DFT results

LDA predicts that ordered PbS<sub>0.5</sub>Se<sub>0.5</sub> (R-3m) has a shear modulus (VRH average) of 35.51 GPa, a Young's modulus (Voigt–Reuss–Hill average) of 89.45 GPa, a stiffness matrix element C11 of 107.2 GPa, a stiffness matrix element C12 of 31.29 GPa, a stiffness matrix element C13 of 47.74 GPa and a stiffness matrix element C33 of 89.84 GPa.
PET-OMat-S (machine-learned potential) predicts that GaBNAs (R3m) has a shear modulus (VRH average) of 92.75 GPa, a Young's modulus (Voigt–Reuss–Hill average) of 224.6 GPa, a stiffness matrix element C11 of 278.3 GPa, a stiffness matrix element C12 of 57.90 GPa, a stiffness matrix element C13 of 38.29 GPa and a stiffness matrix element C33 of 340.4 GPa.
GGA-PBE predicts that TiNbAlC (P-6m2) has a density of electronic states g(E) within roughly 0.2 eV on either side of the Fermi level of 0.342 states/eV per atom.
When MgAl2O4 (Fd-3m) is measured, the volume is 9.42 Å³/atom (diffraction). rigid-ion Morse (force field) predicts that magnesium aluminum oxide (R3m) has a mean atomic volume of 9 Å³ per atom.
GGA-PBE gives PbCaFeNbO<sub>6</sub> (F-43m) (remark: not the ground state) a largest on-site spin moment of 3.777 μ_B.
GGA-PBE predicts that ordered Hf<sub>0.75</sub>Zr<sub>0.25</sub>O<sub>2</sub> (P-4m2) (ε<sub>biax</sub> = -2.4% in the (001) plane) has an effective mass of electrons of 1.20 m_e.
GGA-PBE gives Sr2ZrTiO6 (P4/mmm) a computed minimum direct band gap of 2.131 eV.
WC predicts that Zr4C3N (R-3m) (-2.25% biaxial strain in the (0001) plane) has a density of electronic states g(E) within roughly 0.2 eV on either side of the Fermi level of 0.187 states/eV per atom.